PbNi₂Co₂Ge [P3m1], at 10 GPa by CHGNet 0.3.0 (machine-learned potential) => volume 13 Å3/atom
In2NiF4 [I4/mmm] by PET-OMat-S (machine-learned potential) (remark: not the ground state) => volume 17 Å3/atom
MoZr₂HfB₈ [Pmmm] by PBE (remark: doubtful: it includes the strain energy of another functional's geometry) => formation enthalpy -0.8 eV per atom
SnZnMg₆ [P4/mmm] by SevenNet-0 (machine-learned potential) => formation enthalpy -0.1 eV per atom
GaInO₃ [R3c] by GW (G₀W₀@PBE) => calculated E_gap 3.1 eV [expt.: GaInO3 (β-Ga2O3 type, C2/m): band gap = 3.3 eV (approximate)]
Bi₂Pd₃O₂ [R3̄m] by SevenNet-l3i5 (machine-learned potential) => shear modulus (VRH average) 21.71 GPa, Young's modulus (Voigt–Reuss–Hill average) 60.08 GPa, elastic stiffness coefficient c11 117.1 GPa, elastic stiffness coefficient c12 84.21 GPa, elastic stiffness coefficient c13 67.93 GPa, elastic stiffness coefficient c33 107.5 GPa
rock-salt ZrN by LDA => crystallographic density D_x 7.619 g/cm³, mean nearest-neighbour (NN) spacing 2.255 Å, length of lattice vector a 4.510 Å, average of the 6 shortest interatomic distances from the N site 2.255 Å [expt.: density = 7.3 g/cm³ (rocksalt, X-ray density), a = 4.57 Å]
beta-GaSe [P6₃/mmc] by HSE06@PBE => calculated min. direct gap 1.723 eV [expt.: smallest direct gap = 1.97 eV (powder, diffuse reflectance)]
TiSiO₄ [Cmmm] by PBEsol+U => m_e* 0.91 m_e
ordered Sc₀.₅Al₀.₅N [P6̄m2] by PBE => harmonic average of the effective mass of holes over crystal directions 0.372 m_e
ScCdSi [P-6m2] by r2SCAN => volume 19 Å3/atom
ordered Si₀.₅Ge₀.₂₅Sn₀.₂₅ [P3m1] by PW91 => lowest zone-center optical phonon frequency (negative if imaginary) 57.24 1/cm
CrMoWN₃ [R32] by PBEsol => volume 9 Å3/atom
BiSn₂KF₂ [P6̄m2], at 2 GPa by rev-vdW-DF2 => volume 22 Å3/atom
CuAgO [Cmme], uniaxial [001] strain of +3.6% by HSE06 => calculated E_gap 1.5 eV
Al3As2Sb [I-4m2] by PET-MAD-S 1.6 (machine-learned potential) => compression modulus 61 GPa
SrScSn2Si2 [Amm2], -1.5% biaxial strain in the (001) plane by PBEsol => volume 22 Å3/atom
Co₅Ru₂Ge₂Si₂ [P3m1] by WC => electronic density of states near the Fermi level (within about 0.4 eV) 1.018 states/eV per atom, spin polarisation near the Fermi level -18.78 %, maximum spin magnetic moment on a single atom 1.290 μ_B
ScTeCl, sheet, on the lattice of GaTeCl by PBEsol => EA 5.3 eV
Al₂GaSb₃ [Imm2] by PBEsol (remark: without LO-TO splitting) => highest phonon wavenumber at q = 0 (without LO–TO splitting) 313 1/cm
NbLaSe₆, isolated sheet by PBEsol (remark: doubtful) => WF 5.6 eV
SnMgO₂ [P2₁/m] by HSE06@PBE => calculated min. direct gap 3.171 eV
Ta₂MgO₆ [P4₂/mnm], uniaxial [001] strain of +1.6% by HSE06@PBE => calculated min. direct gap 4.837 eV [expt.: unstrained Ta2MgO6 (P42/mnm): band gap = 4.28 eV (absorption edge in optical transmission)]
Sc2InGaO6 [R32], R32 order with 0% unlike pairs by optB88-vdW (remark: doubtful: it includes the strain energy of another functional's geometry) => formation enthalpy -2.9 eV per atom
As₂AlB₃N₆ [P3m1] by LDA => electronic density of states near the Fermi level (within about 0.4 eV) 0.187 states/eV per atom
Si₂GeC [Cm] by r2SCAN => electronic density of states near the Fermi level (within about 0.2 eV) 0.098 states/eV per atom
In3Al5Sb8 [Cm] by PBEsol => harmonic average of the effective mass of holes over crystal directions 0.110 m_e
CrB-type CaSi by TPSS (remark: doubtful) => mean carrier speed at the Fermi energy 3.550 10⁵ m/s
PbGe2SnTe5 [P3m1], +3% biaxial strain in the (0001) plane, other dimensions held by PBE => electronic density of states near the Fermi level (within about 0.2 eV) 0.485 states/eV per atom
β-Sn, under biaxial strain of -0.5% in the (110) plane by PBEsol => length of lattice vector a 5.822 Å, cell length c 3.151 Å, crystallographic density D_x 7.382 g/cm³, mean nearest-neighbour (NN) spacing 3.016 Å, minimum distance from Sn to its nearest neighbors 3.016 Å, largest Sn–ligand distance in the first coordination shell 3.151 Å [expt.: unstrained Sn (β (white), I41/amd): density = 7.31 g/cm³ (293 K); unstrained Sn (β, I41/amd): a = 5.83, c = 3.18 Å]
ScGe2SbTe5 [P3m1] by rev-vdW-DF2 => volume 29 Å3/atom
MgHgO2 [P3m1] by PBEsol => crystallographic density D_x 7.379 g/cm³, mean nearest-neighbour (NN) spacing 2.033 Å, length of lattice vector a 3.380 Å, cell length c 5.842 Å, average of the 4 shortest interatomic distances from the Hg site 2.246 Å